First-principles data

K2HgZnAs2 [P-6m2]
functional: PBEsol
remark: without LO-TO splitting
highest-frequency Γ mode without LO–TO splitting: 194 cm-1

CaZrO3 [#156], +2% equibiaxial strain in (0001)
functional: LDA
total (electronic + ionic) dielectric constant: 19.7
observed: unstrained CaZrO3 (perovskite, Pnma): static permittivity = 28 (ceramic)

NiSe [#216]
functional: rev-vdW-DF2
DOS within ~0.2 eV of EF: 1.017 states/eV per atom
structural energy difference relative to the P4/nmm form: 35.17 meV per atom

Sc3GaO6 [#148]
functional: RPBE
remark: doubtful: it includes the strain energy of another functional's geometry
formation energy per atom: -2.91 eV/atom

ordered As2S2Te0.5Se0.5 [#44], uniaxial [100] strain of -1.5%
functional: LDA
calculated direct band gap: 1.512 eV

CaPbHf2O6 [#25]
functional: WC
calculated bandgap energy: 3.21 eV

CuBiO2 [#99], at 2 gigapascals
functional: PBE
DOS within ~0.2 eV of EF: 0.195 states/eV per atom
mean carrier speed at the Fermi energy: 5.121 10⁵ m/s

zinc-blende BP [#216]
functional: PBE
total (electronic + ionic) dielectric constant: 9.3
observed: static permittivity = 11 (zincblende, 300 K)

ordered Sc0.4In0.2Al0.4N [#166]
functional: PBE
volume per atom: 10.6 Å³ per atom

NbCo2Pt [#123], same cell size and shape as NbCo2Ni
functional: r2SCAN
magnetic moment per atom: 0.22 μB per atom

CdSnF6 [#148]
functional: PBE
me*: 0.54 m_e

anatase-type SnO2, +2.4% equibiaxial strain in (001)
functional: revPBE+D3(BJ)
remark: without LO-TO splitting
highest-frequency Γ mode without LO–TO splitting: 656 cm-1
observed: unstrained SnO2 (rutile, P42/mnm): highest zone-centre phonon = 776 cm⁻¹ (B2g Raman)

CrVTe4 [#74], at 2 gigapascals
functional: r2SCAN
magnetic moment per atom: 0.69 μB per atom

Pd3As [#82]
functional: PBEsol
volume per atom: 14.9 Å³ per atom

Sc2Al3BN6 [P3m1]
functional: MACE-MPA-0 (machine-learned potential)
volume per atom: 11.2 Å³ per atom

ordered Sn0.5Ge0.5N [#46], (001) biaxial strain, ε∥ = +1%, ε⊥ = 0
functional: SCAN
calculated direct band gap: 1.767 eV

TiPtSSe3 [P3m1]
functional: PBE
DOS within ~0.2 eV of EF: 0.294 states/eV per atom

Cd3CTe [#47], at 1 gigapascals
functional: PBE
remark: doubtful
b: 4.349 angstrom
minimum first-shell distance around C: 2.175 angstrom
distance from carbon to the furthest atom in its first coordination sphere: 2.175 angstrom

LuNi2Si2 [#139]
functional: LDA
DOS within ~0.2 eV of EF: 0.594 states/eV per atom

Li2TeO4 [#63]
functional: PBE
remark: doubtful: it includes the strain energy of another functional's geometry
formation energy per atom: -1.26 eV/atom

Sn7Si [P-43m]
functional: GFN1-xTB (tight binding)
Vickers hardness HV from an empirical formula: 3.097 GPa
longitudinal sound velocity vl (polycrystalline): 4.004 km s⁻¹
transverse acoustic velocity vT in polycrystalline form: 1.933 km s⁻¹
elastic-constant Debye temperature TD: 202.7 K

YSc3Al2N6 [#5], -2% equibiaxial strain in (001)
functional: r2SCAN
hole effective mass mh* harmonically averaged over directions: 0.432 m_e
elastic strain energy: 14.47 meV per atom
⟨σ∥⟩ (tension positive): -10.89 GPa

Janus SnSSe [#156], 50% unlike-species pairs, P3m1 ordering
functional: HSEsol
calculated bandgap energy: 1.59 eV
observed: SnSSe (alloy, P-3m1): band gap = 1.59 eV (nanostructure, diffuse reflectance)

TaMoN2 [#187]
functional: SevenNet-0 (machine-learned potential)
remark: doubtful: it relaxed to a cell whose proportions differ from the given one's by over 8%
formation energy per atom: -0.67 eV/atom

Ga5AlP6 [#156], +6.75% shear deformation between [0001] and [1-100]
functional: HSE06@PBE
calculated direct band gap: 2.366 eV

Cr3Nb3Si2 [R32]
functional: MACE-MPA-0 (machine-learned potential)
formation energy per atom: -0.29 eV/atom

monoclinic Sr2ZnWO6, uniaxial [010] strain of +1.5%, laterally clamped
functional: HSE06@PBE
calculated bandgap energy: 4.98 eV

KLaNb2O6 [#123]
functional: SevenNet-l3i5 (machine-learned potential)
remark: without LO-TO splitting
highest-frequency Γ mode without LO–TO splitting: 629 cm-1

cubic perovskite PbSnO3
functional: PBE0
calculated direct band gap: 4.634 eV
observed: PbSnO3 (Fd-3m): band gap = 2.8 eV (powder, UV-vis diffuse reflectance)

Ruddlesden-Popper Ba2PbO4 [#139], at 20 gigapascals
functional: vdW-DF-C09
remark: without LO-TO splitting
highest-frequency Γ mode without LO–TO splitting: 793 cm-1

BN [#42], -2.4% equibiaxial strain in (010)
functional: rev-vdW-DF2
elastic strain energy: 37.32 meV per atom
⟨σ∥⟩ (tension positive): -29.17 GPa

ordered MgGa0.5In1.5O4 [#166]
functional: MACE-MPA-0 (machine-learned potential)
formation energy per atom: -2.07 eV/atom